{"formula": "CSi5", "sg": "P2/c", "xc": "DFT-r2SCAN", "volumetric mass density [g/cc]": 2.583, "avg. NN distance r_NN [Å]": 2.022, "lattice parameter a [Å]": 5.095, "b [Å]": 5.090, "unit cell dimension c [Å]": 7.971, "lattice parameter β (conventional cell) [degrees]": 108.5}
{"formula": "In7NP6", "sg": "I-4m2", "xc": "PET-MAD-S 1.6+D3(BJ) (machine-learned potential)", "formation enthalpy [eV/atom]": -0.28}
{"formula": "Mn6S4SeTe", "sg": "Cm", "case": "on the lattice of Cd6S4SeTe", "xc": "PBEsol+DMFT", "max. long-lived d moment (PM state) [Bohr magnetons]": 4.854, "maximum instantaneous local moment of a d shell [Bohr magnetons]": 4.869}
{"formula": "barium titanate (BaTiO3)", "sg": "Amm2", "case": "strained +1.5% in shear between [010] and [100]", "xc": "mTASK", "remark": "doubtful", "directional harmonic mean hole mass ⟨1/m_h*⟩⁻¹ [m0]": 1.446}
{"formula": "SnPb7Se4Te4", "sg": "Pm", "xc": "rev-vdW-DF2", "formation enthalpy [eV/atom]": -0.46}
{"formula": "Mg6GaAl", "sg": "P4/mmm", "xc": "DFT-PBEsol", "bulk elastic modulus [GPa]": 46}
{"formula": "Cu3Au-type Pt3In", "xc": "DFT-r2SCAN", "volume per atom [Å3/atom]": 16.2, "lab value": "volume = 15.86 Å³/atom (diffraction)"}
{"formula": "FeSi2", "sg": "Cmce", "case": "-3% biaxial strain in the (010) plane", "xc": "DFT-r2SCAN", "volume per atom [Å3/atom]": 11.7, "lab value": "unstrained FeSi2 (Cmce): volume = 12.54 Å³/atom (diffraction)"}
{"formula": "Pt2AgAuGa4", "sg": "Pm", "case": "under biaxial strain of +1% in the (010) plane", "xc": "DFT-HSE06", "volume per atom [Å3/atom]": 16.9}
{"formula": "HfTiFe3P2", "sg": "R3m", "xc": "DFT-r2SCAN", "remark": "doubtful", "conduction-band effective mass [m0]": 1.75}
{"formula": "Sr4SeTe3", "sg": "Cmmm", "xc": "DSH", "theoretical E_g^dir [eV]": 2.947}
{"formula": "CdPb3SSe3", "sg": "Amm2", "case": "ordered Amm2 structure", "xc": "rMGGAC", "E_onset (α = 10 μm⁻¹) [eV]": 2.123, "reflectance (589 nm) [%]": 39.04, "589 nm refractive index": 4.286, "imaginary part of the refractive index at 589 nm": 0.427, "193 nm refractive index": 1.071, "imaginary part of the refractive index at 193 nm": 1.644}
{"formula": "Hg2BeTe3", "sg": "P-3m1", "xc": "DFT-PBEsol", "formation enthalpy [eV/atom]": 0.00}
{"formula": "MoTi5ZrN7", "sg": "R3m", "xc": "SevenNet-l3i5 (machine-learned potential)", "C44 [GPa]": 99.91, "Poisson's ratio ν_H in the Hill approximation": 0.347, "longitudinal sound velocity v_l (polycrystalline) [km s⁻¹]": 8.159, "aggregate shear-wave velocity V_S [km s⁻¹]": 3.945, "Θ_D (elastic) [K]": 610.2}
{"formula": "Y2O", "sg": "P-3m1", "xc": "WC", "electronic DOS in a window of about ±0.2 eV centered on the Fermi energy [states/eV per atom]": 1.080, "avg. Fermi velocity v_F [10⁵ m/s]": 2.739}
{"formula": "Co2CuSn", "sg": "Fm-3m", "xc": "DFT-PBEsol", "lowest zone-center optical phonon frequency (negative if imaginary) [cm-1]": 192.8}